Calculated properties

Task: estimate the HSEsol result for KCuThS3 (potassium copper thorium sulfide) (Cmcm).
Answer: calculated band gap 2.95 eV
In the lab, it shows an optical gap of 2.95 eV (at an unstated temperature, by optical spectroscopy).

Q: What does GGA-PBE give for K2Cu2HfS4 (potassium copper hafnium sulfide) (P42/mcm)?
A: The calculated band gap is 1.99 eV.

Task: estimate the HSE result for HgSnF6 (mercury tin fluoride) (R-3).
Answer: calculated band gap 4.45 eV

Q: What does r²SCAN+rVV10 give for BaSrBe2O7B2 (P312)?
A: The calculated band gap is 4.56 eV.

Q: What does HSE give for RbCoO2 (rubidium cobalt oxide) (P4/nmm)?
A: The calculated band gap is 3.33 eV.

Task: estimate the an optimally tuned hybrid with spin-orbit coupling result for Sr3V2O8 (strontium orthovanadate) (R-3m).
Answer: calculated band gap 6.08 eV
Measurements on it find a band gap of 3.45 eV (powder, 295 K, UV-visible diffuse reflectance).

Task: estimate the HSEsol result for TlAlSe3 (thallium aluminum selenide) (Cc).
Answer: calculated band gap 1.91 eV

Q: What does HSE give for RbBr2Cl (P4mm)?
A: The calculated band gap is 2.66 eV.

Task: estimate the HSE result for ordered K1.5Na0.5O (P42/mcm).
Answer: calculated band gap 3.04 eV

Task: estimate the DD-r²SCANH with spin-orbit coupling result for Lu2Sr3O5Cl2 (I4/mmm).
Answer: calculated band gap 6.25 eV

Q: What does HSE give for LiBeAs (lithium beryllium arsenide) (P4/nmm)?
A: The calculated band gap is 1.58 eV.

Q: What does HSE give for AgErS2 (silver erbium sulfide) (I41md) (remark: 4f levels left out)?
A: The calculated band gap is 1.85 eV.